First-principles data

Formula, Symmetry, Case, Functional, Volume [Å³/atom], measured
wurtzite CdS, -, -, DFT (PBE), 26.3, volume 25.12 Å³/atom (diffraction)
HfGeO4, "P-421m, no. 113", -, r2SCAN meta-GGA, 10.9, HfGeO4 (I41/a): volume 10.34 Å³/atom (diffraction)
VHfN2, "P4/mmm, no. 123", no spin, SCAN, 10.2, -
Pt4SiPb3, "Pm, no. 6", -, DFT (PBEsol), 20.0, -
Al2W3Hf3C4, "P3m1, no. 156", -, DFT (PBEsol), 13.2, -
MgGeO3, Cm, -, SevenNet-0 (machine-learned potential), 11.3, "MgGeO3 (C2/c): volume 10.88 Å³/atom (293 K, diffraction)"
Al2AsSb, R3m, -, DFT-LDA, 25.3, -
In2Sb2S3Se3, "R3m, no. 160", at 1 GPa, optB88-vdW, 25.1, -
Ga5In2As7, "Cm, no. 8", Cm order with 33% unlike pairs, PET-MAD-S 1.6 (machine-learned potential), 24.4, -
SnHg2S3, Immm, -, DFT (PBEsol), 21.2, -
HgCd3STe3, "R3m, no. 160", -, DFT-LDA, 30.3, -
Ir2CuMnLaAs12, "P-1, no. 2", -, SevenNet-0 (machine-learned potential), 18.6, -